C2H8AuBrN4S2 (C2/c): theory against experiment

Volume. Calculations give 12.35 Å³/atom with r2SCAN+rVV10. Measurements give 12.94 Å³/atom (diffraction).